With DFT-LDA, we obtain for a (110) film of SrMgScCd (about 8 Å thick, with La for the outermost Sr) a density of states N(E) averaged over approximately EF ± 0.2 eV of 1.241 states/eV per atom.

With PET-OMat-S (machine-learned potential), we obtain for the (11-20) face of MnNiTe2 (manganese nickel telluride) (space group R-3m, rhombohedral) (3.8 Å thick film) a surface energy γ of 0.37 J m-2.

Calculations on the (100) surface of WMoSi4 (space group C2/m) (3.9 Å film) with DFT (PBE) yield a surface energy γ of 2.34 J m-2.

With r2SCAN meta-GGA, we obtain for a sheet of WSSe (space group R3m) (1 layer) (remark: doubtful) a valence band maximum below the vacuum level of 5.98 eV.

With PET-MAD-S 1.6 (machine-learned potential), we obtain for Ga2C3N6 (space group R-3c, rhombohedral) a formation energy of -0.13 eV per atom.

With rSCAN, we obtain for cubic cesium lead iodide a harmonic average of the effective mass of holes over crystal directions of 0.148 m₀.

With DFT (PBE), we obtain for a neutral vacant selenium site (Va(Se)) (site 5 of 6) in TaHfSe3Te (space group Pm, monoclinic) (24-atom supercell, referenced to the pure elements) (remark: doubtful: it includes the strain energy of another functional's geometry) a formation enthalpy of 2.86 eV.

With DFT (PBEsol), we obtain for the (11-20) face of ordered PbS0.75Se0.25 (space group R-3m, rhombohedral) (8.4 Å thick film) an EA of 3.45 eV.

With r2SCAN meta-GGA, we obtain for Cu substituting for Zn (site 2 of 5) in MgZn5S3Te3 (space group Pm) (1 in 10) (remark: doubtful: the moment doesn't fit the electron count, so bands are partly filled on this k-mesh) a total magnetic moment per cell of 0.556 Bohr magnetons and a largest atomic spin magnetic moment of 0.121 Bohr magnetons.

Calculations on the (100) face of Fe-Co-Ni compound FeCoNi (space group I4mm, tetragonal) (3.7 Å thick film) with revPBE yield a net spin moment of 1.77 μB/atom.

With B3LYP, we obtain for nitrogen at the sulfur position (N(S)) (site 3 of 3) in ZrS3 (zirconium trisulfide) (space group P21/m, monoclinic) (+2% biaxial strain in the (001) plane, 1/24 doping) a theoretical HOMO-LUMO energy gap ΔEHL of 1.987 eV, a total magnetic moment per cell of 1 Bohr magnetons and a largest atomic spin magnetic moment of 0.313 Bohr magnetons.

With PBE+D3(BJ), we obtain for a sheet of BiSbS2I2 (space group Pmc21) (2 layers) an EA of 4.56 eV.

In experiments on SnO2 (tetragonal, P42/mnm), the band gap is 3.6 eV. Calculations on SnO2 (tin dioxide) (space group Pbca, orthorhombic) with HSE03 yield a theoretical direct gap Eg,dir of 2.756 eV.

Calculations on the (11-20) face of ordered In0.5Ga0.5P0.5Sb0.5 (space group R3m, rhombohedral) (4.2 Å thick film) with HSE06+D3(BJ) yield a valence band maximum below the vacuum level of 5.49 eV.

Calculations on a neutral La vacancy in LaSb2 (space group Cmce) (24-atom cell, Sb-rich) with r2SCAN meta-GGA (remark: doubtful: it includes the strain energy of another functional's geometry) yield a formation enthalpy of 1.31 eV.

With DFT (PBE), we obtain for boron at the carbon position (B(C)) in LiC (lithium carbide) (space group Immm, orthorhombic) (-1.5% biaxial strain in the (100) plane, 1/16 doping) a lattice parameter a of 3.660 Å, a lattice constant b of 4.757 Å, a lattice parameter c of 5.286 Å, a ⟨dNN⟩ at the dopant site of 1.370 Å and a ΔV_atom/V_atom of 0.448 %.

With DFT (PBE), we obtain for the (10-10) surface of TaNbC2 (space group P-3m1) (16.2 Å film) (remark: doubtful: it includes the strain energy of another functional's geometry) a surface energy γ of 2.02 J m-2.

With PET-OMAD-S (machine-learned potential), we obtain for the (010) face of ordered In0.2Ga0.4Al0.4As (space group Cm, monoclinic) (4.1 Å thick film) a surface energy γ of 0.58 J m-2.

Calculations on a free-standing 2D crystal of stage-2 lithiated graphite (LiC12) (1 monolayer) with PBE+D3(BJ) yield a vacuum work function of 3.33 eV.

Calculations on the (0001) face of beta-tin nitride (8.7 Å thick film) with DFT (PBE) yield a mean nearest-neighbour (NN) spacing of 2.030 Å, a separation of the film's two opposite outermost atomic planes of 7.705 Å and a shortest nearest-neighbor distance of 1.971 Å.

Calculations on a neutral titanium-on-hafnium antisite (Ti(Hf)) in ordered Hf0.25Ti0.75N (space group Pm-3m, cubic) (32-site supercell) with DFT (PBEsol) yield a density of states N(E) averaged over approximately EF ± 0.4 eV of 0.402 states/eV per atom.

Calculations on the (110) surface of rock-salt ScS (space group Fm-3m) (9.1 Å film) with DFT-LDA (remark: doubtful: it includes the strain energy of another functional's geometry) yield a surface energy γ of 1.30 J m-2.

Calculations on neutral interstitial nitrogen (N(i)) in HfB2 (hafnium diboride) (space group P-3m1, trigonal) (supercell of 54 atoms, under boron-rich conditions) with LAK (remark: doubtful: it includes the strain energy of another functional's geometry) yield a formation enthalpy of 4.32 eV.

Calculations on CsRbPdBr6 (cesium rubidium palladium bromide) (space group F-43m, cubic) with DFT (PBEsol) yield a mean atomic volume of 31.7 Å³/atom.

Experimentally, bulk RbF (Fm-3m) has a band gap of 10.3 eV. With HSE06 hybrid DFT, we obtain for the (001) surface of rock-salt RbF (space group Fm-3m) (5.7 Å film) a theoretical Eg of 6.37 eV.

Calculations on the (010) surface of InGa3As4 (space group Cm) (10.2 Å film) with DFT (PBE) yield a valence band maximum below the vacuum level of 5.01 eV.

Calculations on zinc at the indium position (Zn(In)) in ordered In0.25Ga0.75S (space group P3m1, trigonal) (1 of 4 replaced) with PBE+D3(BJ) (remark: doubtful) yield a total magnetic moment per cell of 0.185 Bohr magnetons and a largest atomic spin magnetic moment of 0.013 Bohr magnetons.

With PBEsol+D3(BJ), we obtain for B substituting for Ge in alpha-cristobalite GeO2 (space group P41212) (1 in 8) an energy of substitution of -0.19 eV.

Calculations on ordered In0.25Ga0.5Al0.25Sb0.5As0.5 (space group Cm, monoclinic) with PBE+D3 (remark: doubtful: it includes the strain energy of another functional's geometry) yield an InGa2AlSb4–InGa2AlAs4 mixing energy (Cm endmembers as reference) of 12.02 meV atom⁻¹.

Calculations on the (110) face of half-Heusler yttrium platinum bismuthide (4.8 Å thick film) with DFT (PBE) yield a valence band maximum below the vacuum level of 3.46 eV.

Calculations on the (100) surface of Ni2GeSi (space group Pmn21) (6.8 Å film) with DFT-LDA yield a surface energy γ of 2.19 J m-2.

With r2SCAN meta-GGA, we obtain for InAl2P3 (indium aluminum phosphide) (space group Imm2, orthorhombic) a mean atomic volume of 22.0 Å³/atom.